DFT results

Q: What does PET-OMat-S (machine-learned potential) give for Pt₂NCl in P-4m2 ((001) biaxial strain, ε = +0.8%)?
A: The average volume per atom is 15.9 Å³/atom.

Task: estimate the rigid-ion Morse (force field) result for MgTiO3 in C2/m (+1% biaxial strain in the (001) plane).
Answer: average volume per atom 11.5 Å³/atom
Experiment gives unstrained MgTiO3 (R-3) a volume of 10.25 Å³/atom (diffraction).

Q: What does PBE+U give for Sr₂CuCrF₁₀ in P-1?
A: The average volume per atom is 16.7 Å³/atom.

Task: estimate the PET-OMAD-S (machine-learned potential) result for ordered Ge₀.₉Si₀.₁ in R3m ((0001) biaxial strain, ε = +1.2%).
Answer: average volume per atom 22.9 Å³/atom

Task: estimate the PBEsol result for alpha-silicon nitride ((0001) biaxial strain, ε = +3%).
Answer: average volume per atom 11.1 Å³/atom
Experimentally, unstrained Si3N4 (P31c) has a volume of 10.49 Å³/atom (diffraction).

Task: estimate the PBE result for CdMnO₂ in R-3m (at 15 gigapascals).
Answer: average volume per atom 11.3 Å³/atom

Task: estimate the PBEsol result for ordered CuCl₀.₇₅Br₀.₂₅ in P3m1.
Answer: average volume per atom 19.3 Å³/atom

Q: What does PET-MAD-S 1.6+D3(BJ) (machine-learned potential) give for ordered InSe₀.₅S₀.₅ in P-6m2 ((0001) biaxial strain, ε = +1%)?
A: The average volume per atom is 28.2 Å³/atom.

Task: estimate the PBE result for NbP (niobium phosphide) in I4₁md ((100) biaxial strain, ε = -1.6%).
Answer: average volume per atom 15.7 Å³/atom

Task: estimate the PBEsol result for AlSb (aluminum antimonide) ((111) biaxial strain, ε = +1.2%).
Answer: average volume per atom 29.8 Å³/atom
Experimentally, unstrained AlSb (F-43m) has a volume of 28.86 Å³/atom (diffraction).

Task: estimate the PET-OMAD-S (machine-learned potential) result for Hf₂NbO₆ in P-3m1 (ε_[1-100] = -1.5%, uniaxial).
Answer: average volume per atom 10.4 Å³/atom

Q: What does PET-OMAD-S (machine-learned potential) give for KCu₄As₂ in R-3m ((0001) biaxial strain, ε = +1.5%)?
A: The average volume per atom is 17.9 Å³/atom.

Task: estimate the r²SCAN result for Ag₂ZnSnH₈ in P3m1.
Answer: average volume per atom 14.9 Å³/atom

Q: What does PET-MAD-S 1.6 (machine-learned potential) give for Na5InSe2S2 in P21 (-1% uniaxial strain along [001])?
A: The average volume per atom is 24.7 Å³/atom.

Task: estimate the PBEsol result for TaNbO5 in Cmcm (at 2 GPa) (remark: doubtful: this method may have relaxed the cell to another structure than the given one).
Answer: average volume per atom 18.3 Å³/atom

Q: What does PBE give for TaTiN₂ in Imm2 (Imm2 site ordering, fraction of unlike pairs = 75%)?
A: The average volume per atom is 10.4 Å³/atom.

Q: What does SevenNet-l3i5+D3(BJ) (machine-learned potential) give for Sb₂CO₅ in Imm2?
A: The average volume per atom is 12.6 Å³/atom.

Task: estimate the GFN1-xTB (tight binding) result for ordered Sn₀.₂Si₀.₈C in Imm2 ((001) biaxial strain, ε = +0.5%).
Answer: average volume per atom 11.7 Å³/atom

Q: What does LDA give for SiSSe in P3m1?
A: The average volume per atom is 19.0 Å³/atom.

Task: estimate the PBEsol result for NaCu₃O₂ in R-3m.
Answer: average volume per atom 14.3 Å³/atom

Q: What does PET-MAD-S 1.6 (machine-learned potential) give for ordered Mg₀.₇₅Zn₀.₂₅S₀.₇₅Se₀.₂₅ in Pmm2 ((001) biaxial strain, ε = -1%)?
A: The average volume per atom is 22.5 Å³/atom.

Task: estimate the PET-MAD-S 1.6+D3(BJ) (machine-learned potential) result for In₆SbAs₅ in P3m1 (ε_[0001] = -1%, uniaxial).
Answer: average volume per atom 28.8 Å³/atom

Q: What does PET-MAD-S 1.6 (machine-learned potential) give for Ag₂ZnSnS₄ (silver zinc tin sulfide) in I-42m ((110) biaxial strain, ε = -0.75%)?
A: The average volume per atom is 22.8 Å³/atom.

Task: estimate the rev-vdW-DF2 result for Cd2Zn3SeTe4 in R3m (at 1.5 GPa) (remark: doubtful: the cell isn't fully relaxed).
Answer: average volume per atom 29.9 Å³/atom